Benchmark for LaPt3 (Pm-3m)

Lattice constant a. Calculations give 4.215 Å with r2SCAN and 4.166 Å with PBEsol. Measurements give 4.074 Å (diffraction).

Volume. Calculations give 18.26 Å³/atom with WC, 17.81 Å³/atom with LDA, 18.08 Å³/atom with PBEsol, 18.28 Å³/atom with OFR2, 18.71 Å³/atom with r2SCAN, 18.54 Å³/atom with HISS, 19 Å³/atom with PBE, 18.43 Å³/atom with r2SCAN+rVV10, 18.7 Å³/atom with rSCAN, 18.7 Å³/atom with PET-OMAD-S (machine-learned potential), 18 Å³/atom with SG4, 18.98 Å³/atom with PET-OMat-S (machine-learned potential) and 18.57 Å³/atom with HSE06. Experiment gives 16.91 Å³/atom (diffraction).